{"compound": "hexagonal boron nitride", "system": "under 3 GPa", "method": "rev-vdW-DF2", "electron effective mass [electron masses]": 0.44}
{"compound": "Cd4SSeTe2", "space_group": "Pm, No. 6", "system": "under uniaxial strain of -0.5% in the [010] direction", "method": "GGA-PBE", "remark": "doubtful: the gap is so narrow that the bands may be crossed or inverted", "calculated band gap [eV]": 0.11}
{"compound": "NbRu", "space_group": "P4/mmm", "experiment": "volume 15.88 Å³/atom (diffraction)", "method": "PBE+SOC", "volume [Å³ per atom]": 16.1}
{"compound": "SnTa3S6", "space_group": "P6_3/mcm, No. 193", "method": "GGA-PBE", "lattice constant a [Å]": 5.806, "lattice constant c [Å]": 14.71, "density [g/cm³]": 6.604, "mean distance to the nearest neighbour [Å]": 2.523, "shortest distance from Ta to its first shell of neighbours [Å]": 2.482, "longest distance from Ta to its first shell of neighbours [Å]": 2.496}
{"compound": "InScN2", "space_group": "Cm, No. 8", "method": "PET-OMAD-S (machine-learned potential)", "remark": "without LO-TO splitting", "highest zone-center phonon [cm⁻¹]": 579}
{"compound": "Ti3P2S3", "space_group": "P-62m", "system": "-1.5% biaxial strain in the (0001) plane, other dimensions held", "method": "PET-MAD-S 1.6 (machine-learned potential)", "energy relative to the unstrained cell [meV/atom]": 8.948, "mean in-plane stress, positive in tension [GPa]": -5.798}
{"compound": "PtMoSe4", "space_group": "P-6m2, No. 187", "method": "LDA", "remark": "doubtful: it includes the strain energy of another functional's geometry", "formation energy [eV per atom]": -0.28}
{"compound": "cubic perovskite lead metastannate", "system": "under 5 GPa", "experiment": "PbSnO3 (Fd-3m) at ambient pressure: band gap 2.8 eV (powder, UV-vis diffuse reflectance)", "method": "HSEsol", "calculated smallest direct gap [eV]": 4.067}
{"compound": "Li2CuW2O8", "space_group": "P-1", "method": "revPBE", "magnetic moment [μB per atom]": 0.08}
{"compound": "Ni3PdRu4Si4", "space_group": "Pm, No. 6", "method": "LDA", "remark": "doubtful: it includes the strain energy of another functional's geometry", "formation energy [eV per atom]": -0.47}
{"compound": "hexagonal vanadium disilicide", "system": "biaxial ε∥ = +2%, (0001) plane", "experiment": "unstrained VSi2 (P6222): band gap 0 eV (a metal, no gap)", "method": "GGA-PBE", "calculated band gap [eV]": 0.00}
{"compound": "Ag5NiSn2", "space_group": "Pmm2", "method": "GGA-PBEsol", "longest distance from Ag to its first shell of neighbours [Å]": 3.048}
{"compound": "PtIrW2", "space_group": "Pmm2, No. 25", "method": "WC", "density of states within about 0.2 eV of the Fermi level [states/eV per atom]": 0.487, "mean Fermi velocity [10⁵ m/s]": 5.242}
{"compound": "Mo2WN3", "space_group": "P-6m2, No. 187", "method": "PET-MAD-S 1.6 (machine-learned potential)", "lowest optical phonon at the zone centre (negative if imaginary) [cm⁻¹]": 75.94}
{"compound": "lanthanum scandium oxide (LaScO3)", "space_group": "P-3m1, No. 164", "experiment": "LaScO3 (Pnma): band gap 6.0 eV (onset of optical conductivity)", "method": "HSE", "calculated band gap [eV]": 4.67}
{"compound": "RbScCoF6", "space_group": "Imma", "method": "PBE+U", "formation energy [eV per atom]": -3.39}
{"compound": "B2NP", "space_group": "R3m", "system": "-0.8% biaxial strain in the (11-20) plane", "method": "GGA-PBEsol", "lattice constant a [Å]": 2.878, "lattice constant c [Å]": 14.30, "density [g/cm³]": 3.216, "mean distance to the nearest neighbour [Å]": 1.671, "shortest distance from P to its first shell of neighbours [Å]": 1.837, "longest distance from P to its first shell of neighbours [Å]": 1.943}
{"compound": "HgSbSeS2", "system": "isolated sheet, isotropic in-plane strain of +1.6%", "method": "HSE06@PBE", "calculated band gap [eV]": 1.97}
{"compound": "In3PAs2", "space_group": "Imm2, No. 44", "method": "PET-OMAD-S (machine-learned potential)", "shear modulus (Hill average) [GPa]": 27.09, "Young's modulus (Hill average) [GPa]": 70.03, "Poisson's ratio (Hill average)": 0.292, "Vickers hardness (empirical estimate) [GPa]": 4.091, "longitudinal speed of sound in a polycrystal [km/s]": 4.162, "transverse speed of sound in a polycrystal [km/s]": 2.254}
{"compound": "aurous chloride (AuCl)", "system": "isolated sheet", "method": "PBE0@PBE", "calculated band gap [eV]": 4.04}
{"compound": "cubic strontium titanium trioxide", "space_group": "Pm-3m, No. 221", "system": "uniaxial strain ∥ [001]: -1.5%, transverse dimensions constant", "experiment": "unstrained SrTiO3 (cubic perovskite, Pm-3m): smallest direct gap 3.77 eV (single crystal, 300 K, spectroscopic ellipsometry)", "method": "LAK", "calculated smallest direct gap [eV]": 2.827}
{"compound": "iron(II) orthosilicate (Fe2SiO4)", "space_group": "Pnma, No. 62", "method": "PBE+U", "calculated gap between filled and empty bands at the mesh's k-points, which can be wider than the band gap (0 if under 0.1 eV) [eV]": 2.85}
{"compound": "layered perovskite distrontium titanate", "system": "under 4 GPa", "experiment": "Sr2TiO4 (I4/mmm) at ambient pressure: volume 13.58 Å³/atom (diffraction)", "method": "MACE-MPA-0 (machine-learned potential)", "volume [Å³ per atom]": 13.6}
{"compound": "AlGaIn2N4", "space_group": "I-4, No. 82", "system": "biaxial ε∥ = -1.5%, (001) plane", "method": "GGA-PBEsol", "lowest optical phonon at the zone centre (negative if imaginary) [cm⁻¹]": 138.7}